Computed values

At the GGA-PBEsol level, PdTe2 (space group P-3m1) shows a density of states within about 0.2 eV of the Fermi level of 0.463 states/eV per atom, a mean Fermi velocity of 7.087 10⁵ m/s, a Drude plasma energy (mean over directions) of 5.794 eV, a Drude plasma energy (in the basal plane) of 5.989 eV, a Drude plasma energy (along c) of 5.384 eV and a resistivity times mean free path, ρλ (mean over directions) of 12.36 10⁻¹⁶ Ω m². Experimentally, PdTe2 (P-3m1) has a plasma energy of 4.5 eV (roughly, in the basal plane, at a low temperature, from the optical conductivity's spectral weight, on a single crystal) and a plasma energy of 4.5 eV (in the basal plane, 10 K, infrared reflectivity).

At the GGA-PBEsol level, B2 C1 La1 Ni2 (space group No. 139) shows a density of states within about 0.2 eV of the Fermi level of 0.374 states/eV per atom, a Drude plasma energy (mean over directions) of 4.679 eV, a Drude plasma energy (in the basal plane) of 5.006 eV, a Drude plasma energy (along c) of 3.942 eV, a resistivity times mean free path, ρλ (mean over directions) of 11.70 10⁻¹⁶ Ω m² and a resistivity times mean free path, ρλ (in the basal plane) of 9.877 10⁻¹⁶ Ω m².

According to revPBE, rocksalt NbC (space group No. 225) has a density of states within about 0.2 eV of the Fermi level of 0.374 states/eV per atom and a mean Fermi velocity of 7.974 10⁵ m/s.

According to GGA-PBE, Hf1 N3 Nb2 (space group No. 139) (at the lattice parameters of HfZr₂N₃) has a density of states within about 0.2 eV of the Fermi level of 0.416 states/eV per atom.

According to r²SCAN, zvyagintsevite (Pd₃Pb) has a density of states within about 0.2 eV of the Fermi level of 0.300 states/eV per atom and a mean Fermi velocity of 2.553 10⁵ m/s.

According to GGA-PBE, B2 Ta1 Ti1 (space group No. 123) has a density of states within about 0.2 eV of the Fermi level of 0.334 states/eV per atom and a mean Fermi velocity of 7.107 10⁵ m/s.

According to GGA-PBEsol, face-centered cubic Rh has a density of states within about 0.2 eV of the Fermi level of 1.266 states/eV per atom, a mean Fermi velocity of 6.215 10⁵ m/s, a shear modulus (Hill average) of 174.9 GPa, a Young's modulus (Hill average) of 438.5 GPa, an elastic constant C11 of 471.7 GPa and an elastic constant C12 of 208.4 GPa. Experiment gives Rh (Fm-3m) a shear modulus of 153 GPa, a Young's modulus of 386 GPa (293 K, 99% purity), a C11 of 413 GPa (single crystal) and a C12 of 194 GPa (fcc, 300 K).

At the GGA-PBE level, Ag1 Au1 Pd2 Sn2 (space group No. 164) (at the lattice parameters of AuPd₂InSn₂) shows a density of states within about 0.2 eV of the Fermi level of 0.376 states/eV per atom.

At the GGA-PBE level, hexagonal ReB₂ (uniaxial [0001] strain of +0.5%) shows a density of states within about 0.2 eV of the Fermi level of 0.222 states/eV per atom, an energy relative to the unstrained cell of 0.718 meV/atom and a uniaxial stress, positive in tension of 4.822 GPa.

At the GGA-PBEsol level, Na2 Zn1 (space group No. 140) (at the lattice parameters of Na₂Au) shows a density of states within about 0.2 eV of the Fermi level of 0.400 states/eV per atom, a Drude plasma energy (mean over directions) of 6.333 eV, a Drude plasma energy (in the basal plane) of 5.111 eV, a Drude plasma energy (along c) of 8.250 eV, a resistivity times mean free path, ρλ (mean over directions) of 11.95 10⁻¹⁶ Ω m² and a resistivity times mean free path, ρλ (in the basal plane) of 16.41 10⁻¹⁶ Ω m².

According to PW91, epsilon-TaN (space group No. 189) (under +4.5% shear between [11-20] and [1-100]) has a density of states within about 0.2 eV of the Fermi level of 0.100 states/eV per atom.

At the GGA-PBEsol level, beta-Zr (space group No. 229) shows a density of states within about 0.2 eV of the Fermi level of 1.674 states/eV per atom, a mean Fermi velocity of 4.289 10⁵ m/s and an energy relative to the hcp structure of 65.27 meV/atom.

At the GGA-PBEsol level, C1 V1 W1 (space group No. 119) shows a density of states within about 0.2 eV of the Fermi level of 0.655 states/eV per atom, a shear modulus (Hill average) of 139.0 GPa, a Young's modulus (Hill average) of 351.4 GPa, an elastic constant C11 of 613.5 GPa, an elastic constant C12 of 132.2 GPa and an elastic constant C13 of 151.7 GPa.

At the GGA-PBE level, B2 YZn (space group No. 221) shows a density of states within about 0.2 eV of the Fermi level of 1.134 states/eV per atom, a mean Fermi velocity of 2.942 10⁵ m/s, a Drude plasma energy (mean over directions) of 4.172 eV and a resistivity times mean free path, ρλ (mean over directions) of 10.13 10⁻¹⁶ Ω m².

At the GGA-PBEsol level, rock-salt LaTe (space group Fm-3m) shows a density of states within about 0.2 eV of the Fermi level of 0.694 states/eV per atom, a mean Fermi velocity of 6.363 10⁵ m/s, a shear modulus (Hill average) of 23.51 GPa, a Young's modulus (Hill average) of 62.62 GPa, an elastic constant C11 of 160.9 GPa and an elastic constant C12 of 12.74 GPa.

At the GGA-PBEsol level, CsCl-type NiBe shows a density of states within about 0.2 eV of the Fermi level of 0.467 states/eV per atom, a mean Fermi velocity of 4.261 10⁵ m/s, a shear modulus (Hill average) of 99.81 GPa, a Young's modulus (Hill average) of 256.2 GPa, an elastic constant C11 of 270.0 GPa and an elastic constant C12 of 160.5 GPa. In the lab, NiBe (Pm-3m) shows a Young's modulus of 186 GPa.

At the r²SCAN level, Nb1 Ti1 (space group No. 221) shows a density of states within about 0.2 eV of the Fermi level of 1.952 states/eV per atom, a mean Fermi velocity of 3.917 10⁵ m/s, a Drude plasma energy (mean over directions) of 7.638 eV and a resistivity times mean free path, ρλ (mean over directions) of 3.997 10⁻¹⁶ Ω m².

At the r²SCAN level, Mo1 N2 Ta1 (space group No. 187) shows a density of states within about 0.2 eV of the Fermi level of 0.458 states/eV per atom, a mean Fermi velocity of 4.680 10⁵ m/s, a Drude plasma energy (mean over directions) of 5.318 eV, a Drude plasma energy (in the basal plane) of 5.223 eV, a Drude plasma energy (along c) of 5.503 eV and a resistivity times mean free path, ρλ (mean over directions) of 8.816 10⁻¹⁶ Ω m².

According to GGA-PBE, Ag2 Sn1 (space group No. 225) has a density of states within about 0.2 eV of the Fermi level of 0.407 states/eV per atom and a mean Fermi velocity of 10.75 10⁵ m/s.

According to GGA-PBE, omega-phase Ti ((0001)-plane biaxial strain: -1.5%, cell clamped out of plane) has a density of states within about 0.2 eV of the Fermi level of 0.948 states/eV per atom and a mean Fermi velocity of 2.530 10⁵ m/s.

According to r²SCAN, Zr3NbN4 (space group P4/mmm) has a density of states within about 0.2 eV of the Fermi level of 0.351 states/eV per atom.

At the r²SCAN level, Rb (space group No. 229) shows a density of states within about 0.2 eV of the Fermi level of 0.830 states/eV per atom, a mean Fermi velocity of 8.112 10⁵ m/s, a shear modulus (Hill average) of 0.91 GPa, a Young's modulus (Hill average) of 2.44 GPa, an elastic constant C11 of 3.04 GPa and an elastic constant C12 of 2.49 GPa. When it is measured, the shear modulus is 0.912 GPa (bcc (A2)), the Young's modulus is 2.35 GPa (bcc), the C11 is 2.96 GPa (single crystal, 298 K) and the C12 is 2.5 GPa (bcc, 298 K).

According to GGA-PBEsol, CaCu5 (space group P6/mmm) (on the lattice of YCu5) has a density of states within about 0.2 eV of the Fermi level of 0.430 states/eV per atom.

At the MS2 level, Rh2 Sr1 (space group No. 227) shows a density of states within about 0.2 eV of the Fermi level of 0.979 states/eV per atom.